| formula | symmetry | case | functional | remark | result | experiment |
|---|---|---|---|---|---|---|
| Ga₃P₂Sb | I4̄m2 | under biaxial strain of +2.4% in the (001) plane, other dimensions fixed | HSE03 | - | calculated smallest direct gap 0.890 eV | Ga3P2Sb (alloy, F-43m): band gap 1.7 eV (film, spectroscopic ellipsometry) |
| YLuCu2Te4 | P2/m | - | HSE | - | calculated smallest direct gap 1.339 eV; hole mass (harmonic mean over directions) 0.330 m_e | - |
| ordered Ca₂NCl₀.₅I₀.₅ | R3̄m | - | WC | - | calculated smallest direct gap 2.340 eV | - |
| Sr₂CdO₃ | Immm | - | SCAN+rVV10 | - | calculated smallest direct gap 2.629 eV | - |
| ordered Sn₀.₄Ge₀.₆Se₀.₄Te₀.₆ | R3m | - | HSE | - | calculated smallest direct gap 0.771 eV | - |
| ScAl₂N₃ | P6̄m2 | [11̄00] axis strained uniaxially by -0.75% | DSH | - | calculated smallest direct gap 4.064 eV | - |
| LiY₂AuO₂Te₂ | P4̄m2 | [100] axis strained uniaxially by +1.6% | HSE | - | calculated smallest direct gap 2.004 eV; energy relative to the unstrained cell 1.822 meV/atom; uniaxial stress, positive in tension 1.841 GPa | - |
| K₂PbSe₂O₈ | R3̄m | under biaxial strain of -2.4% in the (112̄0) plane, other dimensions fixed | HSE | - | calculated smallest direct gap 5.736 eV | - |
| Sr5MgS6 | C2/m | -1.2% uniaxial strain along [010] | r²SCAN | - | calculated smallest direct gap 3.446 eV | - |
| Mg₂SiO₄ | P3̄m1 | biaxially strained by +1.5% in the (0001) plane | PBEsol+D3(BJ) | - | calculated smallest direct gap 4.681 eV | unstrained Mg2SiO4 (forsterite, Pnma): band gap 8.8 eV (298 K, approximate value) |
| BeO | F-43m | +2% biaxial strain in the (110) plane | HSE | - | calculated smallest direct gap 9.000 eV | unstrained BeO (P63mc): band gap 10.59 eV (ground-state structure, not zinc-blende) |
| Ti4Pt4In2BiSb | I-4 | +4.5% uniaxial strain along [110] | GGA-PBEsol | - | calculated smallest direct gap 0.596 eV | - |
| chalcopyrite ZnSiP₂ | I4̄2d | - | GLLB-SC | - | calculated smallest direct gap 2.244 eV | smallest direct gap 2.98 eV (chalcopyrite, A transition, pseudodirect material) |
| ZnCdSn2P3As | P1 | +2% biaxial strain in the (001) plane, other dimensions held | HSE | - | calculated smallest direct gap 0.909 eV; energy relative to the unstrained cell 8.631 meV/atom; mean in-plane stress, positive in tension 2.667 GPa | - |
| LaSc₂InN₄ | Pmmm | - | HSEsol | - | calculated smallest direct gap 1.251 eV | - |
| In₃P₂Sb | Imm2 | in the In₃P₂As lattice | HSE | - | calculated smallest direct gap 1.002 eV | - |
| CaCd3ZnTe5 | R3m | - | r²SCAN | - | calculated smallest direct gap 1.336 eV | - |
| Fr4Na4Te3Se | I4mm | +1% uniaxial strain along [110] | HSE | - | calculated smallest direct gap 2.478 eV; energy relative to the unstrained cell 0.252 meV/atom; uniaxial stress, positive in tension 0.220 GPa | - |
| TlHfS₂Cl | P2₁/m | +3% uniaxial deformation along [010], cell otherwise fixed | GW (G₀W₀@HSE06) | - | calculated smallest direct gap 2.792 eV | - |
| SrBi₂S₄ | R3̄m | - | r2SCAN+rVV10+SOC | - | calculated smallest direct gap 0.706 eV | - |
| Sr4BaTe5 | I4/mmm | - | HSE | - | calculated smallest direct gap 2.419 eV | - |
| Cs₂LiAlCl₆ | Fm3̄m | at 1.5 GPa | evGW0@r2SCAN | - | calculated smallest direct gap 7.241 eV | - |
| K2SrPb2Se4 | C2/m | - | r2SCAN0 | - | calculated smallest direct gap 2.417 eV | - |
| zinc-blende BeSe | F-43m | - | HSE06+D3(BJ) | - | calculated smallest direct gap 5.504 eV | smallest direct gap 5.5 eV (zincblende, direct gap at zone centre) |
| Si2S | Cmcm | at 2 GPa | r2SCAN+rVV10 | doubtful: the gap is so narrow that the bands may be crossed or inverted | calculated smallest direct gap 0.044 eV | - |
| Cd2HgZn2S5 | R3m | - | GAM | - | calculated smallest direct gap 0.993 eV | - |
| Zr₃GeO₈ | I4̄2m | biaxially strained by -1% in the (110) plane | r²SCAN | - | calculated smallest direct gap 4.734 eV | - |
| RbNa₂Sc₃Se₆ | Cm | - | HSE12 | - | calculated smallest direct gap 3.278 eV | - |
| Sc₂Se₃ | C2/m | - | r2SCAN+D3(BJ) | - | calculated smallest direct gap 1.217 eV | Sc2Se3 (Fddd): band gap 2.13 eV |
| 2H-AgAlO₂ | - | - | LDA | - | calculated smallest direct gap 2.660 eV | - |
| Sr2SnO4 | P21/m | - | HSE | - | calculated smallest direct gap 4.117 eV | Sr2SnO4 (Cmce): optical gap 4.6 eV (roughly, at an unstated temperature, by optical absorption) |
| Mg₃BN₃ | P4/mmm | Pmmm initial structure | GGA-PBEsol | - | calculated smallest direct gap 0.401 eV | - |